When the LaAcO2Te(131) surface (Cmcm) is calculated with r2SCAN+rVV10, the ionization potential is 3.64 eV.
When NaMgGeTe3 (P-31m) (gap: HSE06, wavelength: 248, thickness: 500) is calculated with r2SCAN with independent particles and HSE06's gap, the spread of the onset of absorption between polarisations is 0.10 eV, the absorption coefficient at 248 nm is 71.34 per μm, the limiting solar efficiency of a film 500 nm thick is 14.0 % and the electronic permittivity by independent particles is 7.33.
When Ta4CoSi (Cmmm) is calculated with r2SCAN meta-GGA, the shear modulus is 109 GPa and the Young's modulus is 283 GPa.
We ran r2SCAN meta-GGA on Sr2AuSi3 (Fmmm) and found that its bulk modulus is 70 GPa.
We ran r2SCAN+rVV10 on HgCd2S3 (I-4m2) and found that its volume is 25.2 Å³/atom.
When Sr3In4Ga2As6 (P63mc) (gap: HSE06) is calculated with Meep, on r2SCAN with the gap of HSE06, the mask's difference in best focus between two pitches is 13.6 nm and the contrast of the mask's dense lines is 92.1 %.
We ran r2SCAN meta-GGA on B19 WIr (Pmma) and found that its shear modulus is 197 GPa and its Young's modulus is 499 GPa.
We ran HSE06 hybrid DFT on CuAuSiTe3 (Cc) and found that its computed band gap is 0.86 eV.
When cesium auride (Fm-3m) is calculated with r2SCAN+rVV10, the formation energy is -0.21 eV/atom.
We ran r2SCAN meta-GGA on ZnMn2WN4 (Pmn21) and found that its formation energy is -0.55 eV/atom.
When Cs3Ti2O2Br7 (Cmcm) is calculated with r2SCAN meta-GGA, the formation energy is -2.09 eV/atom.
We ran HSE06 hybrid DFT on GaAl7Te12 (Pm) and found that its computed band gap with spin-orbit coupling is 1.36 eV.
We ran Boltzmann equation in r2SCAN, with In's mass set to 88.9 on bismuth indate (R3c) (temperature: 300, mass of: In, mass: 88.9) and found that its mean lattice thermal conductivity at 300 K by the Boltzmann equation in r2SCAN, with one element's mass changed is 3.96 W/(m K), its lattice thermal conductivity in its best direction at 300 K by the Boltzmann equation in r2SCAN, with one element's mass changed is 4.12 W/(m K), its lattice thermal conductivity in its worst direction at 300 K by the Boltzmann equation in r2SCAN, with one element's mass changed is 3.88 W/(m K), its ratio of the best direction's lattice thermal conductivity to the worst's at 300 K by the Boltzmann equation in r2SCAN, with one element's mass changed is 1.06, its mean lattice thermal conductivity with one isotope of each element at 300 K by the Boltzmann equation in r2SCAN, with one element's mass changed is 3.96 W/(m K) and its mean width of the phonons, as a share of their frequency, at 300 K by the Boltzmann equation in r2SCAN, with one element's mass changed is 4.43 %.
When Lu2HfN3 (P-3m1) (spin-orbit: if heavy) is calculated with Ziman's formula (on r2SCAN's electron-phonon coupling, with PBEsol's spin-orbit correction), the rise of the phonon-limited resistivity with temperature at 300 K in r2SCAN, with any correction for spin-orbit coupling is 0.458 % per K.
When Na11Bi5O11 (Cm) is calculated with r2SCAN+rVV10, the magnetic moment is 0.00 μB/atom.
When Ca4SnO5 (I4/m) is calculated with HSE06 hybrid DFT, the computed least direct gap is 2.62 eV and the computed band gap with spin-orbit coupling is 2.49 eV.
When zirconium diiodide (P63/mmc) (temperature: 900, bands: hse06, carriers: holes, doping: 19) is calculated with r2SCAN's bands fitted to HSE06's (with spin-orbit coupling), the band gap of the bands used, in HSE06 with spin-orbit coupling is 0.81 eV.
We ran r2SCAN meta-GGA on the (110) surface of Co3PtGa4 (P4/mmm) and found that its surface energy is 1.35 J/m2.
When the ZrNb7(310) surface (Im-3m) is calculated with r2SCAN meta-GGA, the surface energy is 2.21 J/m2.
When Pb3BiTe2 (I4/mmm) is calculated with r2SCAN+rVV10, the volume is 33.8 Å³/atom.
When YScTe2SeS (P1) (temperature: 600, bands: hse06, carriers: holes, doping: 19) is calculated with strained cells' stresses (r2SCAN), the longitudinal modulus, as AMSET was given it is 83 GPa.
When Ba7SrCaSi12O15(CN2)6N8 (P1) (share: 33) is calculated with PBE0 with 33% exact exchange, the band gap by PBE0 with 33% exact exchange is 6.48 eV.
In the lab, WO3 (triclinic, P-1) shows a density of 7.16 g/cm³ and a cohesive energy of 6.3084 eV per atom (0 K). When WO3 (P21/c) is calculated with r2SCAN meta-GGA, the density is 7.25 g/cm³, the energy above competing phases is -49 meV/atom and the cohesive energy is 6.44 eV/atom.
When Ni2Cu8Al (I4/mmm) (pair: Cu Ni) is calculated with a learned potential, the cost of the cheapest exchange of two atoms by a learned potential, in cells that it relaxed and DFT didn't is 0.49 eV and the height of the lowest other order in the smallest cells, or in any if it lies clearly below the crystal, by a learned potential, in cells that it relaxed and DFT didn't is 46 meV per atom.
When TiPdPb (F-43m) is calculated with r2SCAN meta-GGA, the density is 9.75 g/cm³, the energy above competing phases is -11 meV/atom and the cohesive energy is 4.25 eV/atom.
When WFe2B2 (P4/mbm) is calculated with r2SCAN meta-GGA, the largest atomic moment is 2.77 μB, the magnetisation is 0.88 T, the size of the spin polarisation at Fermi level is 30 % and the lead of parallel spins over the best other order is -15 meV per magnetic atom.
When Cs2HgCd4SnSe8 (C2/c) is calculated with r2SCAN+rVV10, the magnetic moment is 0.00 μB/atom.
When LaNiGa2 (C2/m) is calculated with r2SCAN meta-GGA, the resistivity at 300 K is 73.7 μΩ cm.
We ran r2SCAN meta-GGA on BeB2O4 (Pmn21) and found that its magnetic moment is 0.00 μB/atom.
In the lab, Sr2Fe3O3Se2 (Pbam) shows an ordered moment of 3.31 μB (for Fe, 20 K, neutron powder diffraction). We ran r2SCAN meta-GGA on Sr2Fe3O3Se2 (Pbam) and found that its largest atomic moment is 3.19 μB, its magnetisation is 0.00 T and its lead of parallel spins over the best other order is -90 meV per magnetic atom.
When HfVB4 (Pbam) is calculated with HSE06 hybrid DFT, the computed band gap is 0.00 eV.
We ran Boltzmann equation in PET-MAD, on a structure that the potential relaxed and DFT didn't on phosphorus pentoxide (Fdd2) (temperature: 300, grain: 20) and found that its share of the lattice thermal conductivity that is tunnelling between modes at 300 K by the Boltzmann equation in a learned potential is 19.89 %, its share of the heat-carrying phonons' scattering that is by four-phonon collisions at 300 K by the Boltzmann equation in a learned potential is 24.6 %, its free path beyond which half of the heat is carried at 300 K by the Boltzmann equation in a learned potential is 3.2 nm, its lattice thermal conductivity along a at 300 K by the Boltzmann equation in a learned potential is 2.95 W/(m K), its lattice thermal conductivity along b at 300 K by the Boltzmann equation in a learned potential is 3.33 W/(m K) and its lattice thermal conductivity along c at 300 K by the Boltzmann equation in a learned potential is 1.75 W/(m K).